{"formula": "CaGeIn₄O₈", "sg": "R3m, No. 160", "xc": "SevenNet-0 (machine-learned potential)", "average volume per atom [Å³ per atom]": 14.6}
{"formula": "chalcopyrite zinc tin arsenide", "measured": "volume 25.04 Å³/atom (diffraction)", "xc": "HSE06 hybrid DFT", "average volume per atom [Å³ per atom]": 25.5}
{"formula": "ZrAuZn2", "sg": "P4/mmm", "xc": "r2SCAN meta-GGA", "average volume per atom [Å³ per atom]": 17.2}
{"formula": "TiMo2SiC4", "sg": "P3m1", "xc": "r2SCAN meta-GGA", "average volume per atom [Å³ per atom]": 12.1}
{"formula": "Ag4Cd2InGa", "sg": "Cmmm", "xc": "HSE06 hybrid DFT", "average volume per atom [Å³ per atom]": 19.0}
{"formula": "Hg₄S₃Se", "sg": "Pmm2, No. 25", "xc": "DFT (PBEsol)", "average volume per atom [Å³ per atom]": 26.2}
{"formula": "RbMgCl₃ (rubidium magnesium chloride)", "sg": "Pm-3m, No. 221", "case": "(110) plane strained biaxially by -0.5%", "measured": "unstrained RbMgCl3 (P63/mmc): volume 25.54 Å³/atom (diffraction)", "xc": "DFT (PBEsol)", "average volume per atom [Å³ per atom]": 24.4}
{"formula": "tetragonal Heusler FeRh₂Sb", "xc": "r2SCAN meta-GGA", "average volume per atom [Å³ per atom]": 14.9}
{"formula": "BaMoSbO6", "sg": "P312", "xc": "HSE06 hybrid DFT", "average volume per atom [Å³ per atom]": 15.6}
{"formula": "strontium carbide-I", "case": "(100) plane strained biaxially by +1%", "measured": "unstrained SrC2 (I4/mmm): volume 19.09 Å³/atom (diffraction)", "xc": "r2SCAN meta-GGA", "average volume per atom [Å³ per atom]": 19.4}
{"formula": "WMo₃C₄", "sg": "P-6m2, No. 187", "xc": "DFT (PBEsol)", "average volume per atom [Å³ per atom]": 10.2}
{"formula": "Zr₃Ni₂Ga", "sg": "P4/mmm, No. 123", "xc": "BEEF-vdW", "average volume per atom [Å³ per atom]": 17.5}